[HISS] ScSe2, zirconium substitutional on scandium (Zr_Sc) in a sheet, 1 in every 12 substituted: computed width of the largest electronic gap close to E_F = 1.843 eV, computed electronic gap between occupied and empty levels = 1.843 eV, net spin magnetisation per cell = 1 μB, largest local spin magnetic moment μ_spin = 0.378 μB
[revPBE0] delafossite ScCuO2 (space group R-3m), Te substituting for Sc, 1 in 7 (remark: doubtful): computed width of the largest electronic gap close to E_F = 2.048 eV [experiment: undoped ScCuO2 (3-layer polytype, R-3m): optical gap 3.88 eV (powder, UV-vis absorption spectra)]